DFT results

Crystal; Space group; Case; Method; V/N [Å^3/atom]; observed
In3AsSb2; #156; -; r2SCAN+SOC; 32.9; -
SiBr2Cl; #12; at 1.5 GPa; MACE-MPA-0+D3(BJ) (machine-learned potential); 30.5; -
RuAl2; Fddd; +0.75% uniaxial strain along [010]; HISS; 13.5; -
L12 ZrPt3; #221; -; DFT (LDA); 15.6; volume = 15.88 Å³/atom (diffraction)
La3Y2Ta2O12; #8; -; DFT-PBEsol; 14.4; -
Mg2Zr3In3; #21; -; DFT-HSE06; 22.4; -
CuSn2; Fm-3m; -; DFT-HSE06; 22.4; -
GeSi5C5Sn; P3m1; -; DFT-PBEsol; 12.5; -
In2AlPAs2; P3m1; -; DFT-r2SCAN; 25.6; -
In3Al4As7; R3m; -; DFT-r2SCAN; 25.2; -
ScInN2; #160; -; optB88-vdW; 15.2; -
Ga6P2AsSb3; P3m1; +3.6% uniaxial strain along [0001]; DFT-r2SCAN; 25.5; -
Cd5S3Se2; #119; under uniaxial strain of +2% in the [001] direction; DFT-PBEsol; 26.1; -
RbBrF2; #194; -1% isotropic strain within the (0001) plane; DFT (LDA); 24.3; -
Cd3Zn3S2Te4; #156; -; DFT-PBEsol; 27.8; -
Sr6Bi3I2Br; #12; -; DFT-PBEsol; 38.4; -
Y2NBi; #129; -; optB86b-vdW; 23.1; -
Ta4TiC2N3; #156; -; DFT-HSE06; 10.8; -
La6Sb3Se2S; C2/m; +1.5% uniaxial strain along [010]; DFT-PBEsol; 30.6; -
KAgZn3S4; #8; -; DFT-HSE06; 22.0; -
Mg3Sc2Os; #123; -; vdW-DF3-opt1; 20.6; -
A15 V3Sn; -; +0.5% isotropic strain within the (001) plane; DFT-PBEsol; 14.7; unstrained V3Sn (Pm-3n): volume = 15.35 Å³/atom (diffraction)
SnSi2; #12; -; DFT-r2SCAN; 24.5; -
CdZn2S3; #156; +0.8% isotropic strain within the (11-20) plane; PET-OMAD-S (machine-learned potential); 21.2; -